We ran DFT-PBEsol on CdAlAsTe (R3m, no. 160) and found that its volume is 28 Å³ per atom.
We ran DFT-HSE06 on LaYNi<sub>2</sub> (Pm, no. 6) and found that its volume is 21 Å³ per atom.
We ran PET-OMAD-S (machine-learned potential) on kesterite-type Cu<sub>2</sub>ZnSnS<sub>4</sub> and found that its lowest optical phonon at the zone centre (negative if imaginary) is 72.96 cm⁻¹.
We ran DFT-PBEsol on ZnSiAs<sub>2</sub> (Pna2<sub>1</sub>, no. 33) and found that its calculated band gap is 0.9 eV. In the lab, ZnSiAs2 (chalcopyrite, I-42d) shows a band gap of 1.7 eV (298 K).
When WC-type ZrSe is calculated with TM, the volume is 20 Å³ per atom.
We ran PET-OMat-S (machine-learned potential) on Na<sub>2</sub>ThAs<sub>2</sub> (P-3m1, no. 164) and found that its bulk modulus is 42 GPa.
We ran PET-OMat-S (machine-learned potential) on MgCu<sub>2</sub>GeSe<sub>4</sub> (I-42m, no. 121) (-1.5% uniaxial strain along [001]) (remark: without LO-TO splitting) and found that its top optical phonon is 279 cm⁻¹.
We ran GW (G0W0@r2SCAN) on bismuthinite (Bi<sub>2</sub>S<sub>3</sub>) (+0.75% biaxial strain in the (100) plane) and found that its calculated band gap is 1.9 eV. In experiments on unstrained Bi2S3 (orthorhombic, Pnma), the band gap is 1.3 eV.